How well do first-principles methods describe LuIn3 (Pm-3m)?

Debye temperature
- calculated, CHGNet 0.3.0 (machine-learned potential): 92.45 K
- calculated, SevenNet-l3i5 (machine-learned potential): 133.3 K
- calculated, LDA: 218.8 K
- calculated, r²SCAN: 200.6 K
- calculated, GGA-PBEsol: 204.9 K
- calculated, PW91: 180.8 K
- calculated, r2SCAN+SOC: 201.1 K
- calculated, rev-vdW-DF2: 190.3 K
- calculated, PET-OMAD-S (machine-learned potential): 170.7 K
- calculated, GGA-PBE: 187.8 K
- calculated, r2SCAN+D3(BJ): 207.3 K
- calculated, MACE-MPA-0 (machine-learned potential): 206.3 K
- experiment: 151 K (single crystal, Grüneisen-Bloch fit to resistivity)

Superconducting temperature
- calculated, anisotropic Eliashberg theory in PBEsol: 0.4 K
- calculated, isotropic Eliashberg theory in PBEsol: 0.4 K
- experiment: 0.2 K (AuCu3 type)
- experiment: 0.24 K

Lattice constant a
- calculated, GGA-PBE: 4.612 Å
- calculated, r²SCAN: 4.565 Å
- calculated, LDA: 4.468 Å
- calculated, GGA-PBEsol: 4.524 Å
- experiment: 4.553 Å (diffraction)